[HSE06 hybrid DFT] BiRhBaO6 (space group No. 149): theoretical energy separation between the highest filled and lowest empty states = 1.200 eV, maximum local spin moment = 1.046 Bohr magnetons
[r2SCAN+rVV10+SOC] Cu2Au(001) (space group No. 141), 17.2 Å thick: surface energy σ = 1.58 J/m^2
[DFT (PBEsol)] C38-type AlMnGe, lithium-on-germanium substitution, substituted fraction x = 1/8: substitution energy E_sub = 1.25 eV
[DFT (PBEsol)] Fe5Pt2PdNi2 (space group P4mm): N(E) within ~0.4 eV of EF = 0.843 states/eV per atom, spin polarization near the Fermi level = -46.25 %, maximum local spin moment = 2.809 Bohr magnetons
[r2SCAN+D3(BJ)] MgZrTa2O8 (space group P2), neutral Ta vacancy (site 1 of 2), 24-atom cell: total magnetization of the cell = 5 Bohr magnetons, maximum local spin moment = 1.134 Bohr magnetons
[DFT-LDA] CdSbO2F (space group No. 11), free-standing 2D crystal, 2 layers thick: ionisation energy = 6.40 eV
[HSE06+D3(BJ)] Sn2ZrHf2Se10 (space group No. 2), neutral selenium monovacancy (next to 1 Sn and 2 Zr), 30-atom host supercell, chemical potentials taken from the elemental phases (remark: doubtful: it includes the strain energy of another functional's geometry): defect formation enthalpy ΔHf = 1.88 eV
[DFT (PBEsol)] Bi2TiHf3P2 (space group No. 156): ΔHf = -0.87 eV atom⁻¹
[HSE06 hybrid DFT] Al3In3P2As3Sb (space group Pmm2): theoretical electronic band gap = 1.29 eV
[r2SCAN meta-GGA] In5GaAl4P6Sb4 (space group Cm): volume per atom = 26.5 Å³ per atom
[r2SCAN meta-GGA] Zn2Ir3Fe (space group No. 65), neutral antisite zinc on the iron sublattice, 36 atoms per supercell: mean outward displacement of first-shell atoms from the defect site = 0.017 Å, maximum change in position of a host atom = 0.025 Å
[HSE06 hybrid DFT] NbZr3C2N2(11-20) (space group No. 166), 6.4 Å thick: N(E) within ~0.2 eV of EF = 0.357 states/eV per atom
[r2SCAN meta-GGA] AlZr3O (space group No. 63), neutral oxygen monovacancy, 30-atom host supercell, chemical potentials taken from the elemental phases: defect formation enthalpy ΔHf = 6.11 eV
[r2SCAN+SOC] Ir4Sc5Mg (space group No. 123): theoretical electronic band gap = 0.00 eV
[r2SCAN meta-GGA] KCsSiF2Br2Cl2 (space group No. 22): excess enthalpy over a mechanical mixture of Fmmm Cs2SiF2Br2Cl2 and Fmmm K2SiF2Br2Cl2 = 13.95 meV atom⁻¹
[r2SCAN meta-GGA] WUB4 (space group No. 65) (remark: doubtful): ΔHf = -0.54 eV atom⁻¹
[AM05] La4YGa5 (space group P4/mmm), (110) surface, 7.8 Å film (remark: doubtful: it includes the strain energy of another functional's geometry): surface energy σ = 1.08 J/m^2
[HSE06 hybrid DFT] WCuS4 (space group No. 15): theoretical electronic band gap = 0.00 eV
[optB88-vdW] V5Ge(010) (space group No. 65), 12.2 Å thick (remark: doubtful: it includes the strain energy of another functional's geometry): surface energy σ = 3.10 J/m^2
[r2SCAN meta-GGA] Au2Pd25Nb9 (space group No. 5), well-separated dopants: d_min(Au–Au) = 4.812 Å
[DFT (PBEsol)] BiLaO2Te (space group No. 107): bulk modulus K = 74 GPa
[PBEsol+DMFT] RhCa2N2 (space group No. 139), neutral antisite calcium on the rhodium sublattice, 25 atoms per supercell: long-time d-shell moment in the paramagnet (maximum over sites) = 0.298 Bohr magnetons, maximum instantaneous local moment of a d shell = 1.266 Bohr magnetons
[r2SCAN+rVV10] MnFe5Ni6 (space group P4/mmm), Co substituting for Ni (site 1 of 3), 16.7% Co: N(E) within ~0.4 eV of EF = 0.670 states/eV per atom, spin polarization near the Fermi level = -58.48 %, total magnetization of the cell = 24.18 Bohr magnetons, maximum local spin moment = 3.721 Bohr magnetons
[r2SCAN meta-GGA] Ag4ScY(100) (space group No. 65), 10.2 Å thick: average nearest-neighbor distance = 2.904 Å, slab thickness between the outermost nuclei = 8.075 Å, minimum atomic pair distance r_min = 2.841 Å
[DFT-LDA] Ba2SiO4(010) (space group No. 11), 14.2 Å thick: theoretical electronic band gap = 3.50 eV
[SevenNet-0 (machine-learned potential)] ScLuLa2O6 (space group No. 187), sulfur-on-oxygen substitution (next to 3 Lu), substituted fraction x = 1/24: substitution energy E_sub = 3.44 eV
[BEEF-vdW] Ti2CaSrO6(100) (space group No. 121), 8.1 Å thick: theoretical lowest direct bandgap = 2.447 eV
[r2SCAN meta-GGA] MnHgF6 (space group No. 148), neutral mercury monovacancy, 32 atoms per supercell: total magnetization of the cell = 10 Bohr magnetons, maximum local spin moment = 2.566 Bohr magnetons
[r2SCAN meta-GGA] KFe2Se3 (space group Cmcm), (110) surface, 6.9 Å film (remark: doubtful): WF = 4.10 eV
[MACE-MPA-0+D3(BJ) (machine-learned potential)] AlGa3PAs3 (space group No. 7), tin-on-aluminum substitution, substituted fraction x = 1/4: substitution energy E_sub = 0.42 eV
[PBEsol+SOC] HoH3O3 (space group No. 176): net spin moment = 0.55 μ_B/atom; vs measured: net moment 1.09 μB/atom (along c, by magnetisation measurements, on a single crystal)
[MACE-MPA-0+D3(BJ) (machine-learned potential)] Sr4Te3 (space group No. 166), neutral strontium monovacancy (6-fold site), supercell of 28 atoms, under strontium-rich conditions: defect formation enthalpy ΔHf = 3.11 eV